Simulation summary

CaCu₃PdZn₂ (space group Fmm2) / SevenNet-0 (machine-learned potential) / volume: 15.7 Å3/atom
Ca₂ScBiO₆ (space group Fm3̄m) / DFT-LDA / volume: 13.1 Å3/atom
Zr2O (space group P42/mnm) / DFT (r2SCAN) / volume: 16.0 Å3/atom
Ti3Rh6Fe2Ni (space group C2/m) / PET-OMat-S (machine-learned potential) / volume: 13.7 Å3/atom
Co₂MnGa (space group P4/mmm), P4/mmm order with 67% unlike pairs / DFT (r2SCAN) / volume: 11.6 Å3/atom
Hf₂NbWC₄ (space group C2/m) / SevenNet-0 (machine-learned potential) / volume: 11.7 Å3/atom
Cu₂InSeS₂ (space group Cc) / DFT (r2SCAN) / volume: 20.8 Å3/atom
ScPbIO₆ (space group P312) / B3LYP / volume: 15.1 Å3/atom
ordered Hf₀.₅Ti₀.₅NiCuIn (space group I4̄) / DFT (PBEsol) / volume: 15.3 Å3/atom
ZrNb₃C₂P₂ (space group P3m1) / vdW-DF3-opt1 / volume: 13.9 Å3/atom
ordered Sc₃Mg₀.₅Zn₀.₅N (space group R32) / PET-OMat-S (machine-learned potential) (remark: doubtful) / volume: 17.8 Å3/atom
RhPd₈ (space group I4/mmm), +0.75% biaxial strain in the (001) plane / PET-OMAD-S (machine-learned potential) / volume: 14.5 Å3/atom
C₄H₈I₄Sn (space group P4̄2₁c) / CHGNet 0.3.0+D3(BJ) (machine-learned potential) / volume: 18.1 Å3/atom; vs lab value: volume 19.25 Å³/atom (298 K, diffraction)
FeSi₅ (space group I4/mcm), -1% biaxial strain in the (001) plane / CHGNet 0.3.0 (machine-learned potential) / volume: 13.1 Å3/atom
CuHg₂InS₄ (space group Cm), -2.4% biaxial strain in the (100) plane / DFT (PBEsol) / volume: 22.4 Å3/atom
Ga6InP6Sb (space group R3m) / PET-OMat-S (machine-learned potential) / volume: 22.8 Å3/atom
MnFe₆ (space group C2/m) / SevenNet-l3i5 (machine-learned potential) (remark: not the ground state) / volume: 10.8 Å3/atom
MoCo₄Pt (space group F4̄3m) / DFT (r2SCAN) (remark: doubtful) / volume: 12.3 Å3/atom
ZrSn₂S₆ (space group P3̄1m), P-31m order with 33% unlike pairs / PET-OMat-S+D3(BJ) (machine-learned potential) / volume: 22.4 Å3/atom
Mg₄Pt₂Ag (space group R3̄m), -1.6% biaxial strain in the (0001) plane / DFT (PBEsol) / volume: 17.5 Å3/atom
MnFeCo₂Ni₆ (space group P2₁/m) / SevenNet-l3i5 (machine-learned potential) / volume: 10.9 Å3/atom
La₂Te₂S (space group R3̄m) / r²SCAN+D3(BJ) / volume: 35.4 Å3/atom
ScPb2TaO6 (space group P21/c) / hybrid DFT (HSE06) / volume: 13.3 Å3/atom
Sc₃Li₄Si₄ (space group Immm) / DFT (PBEsol) / volume: 15.8 Å3/atom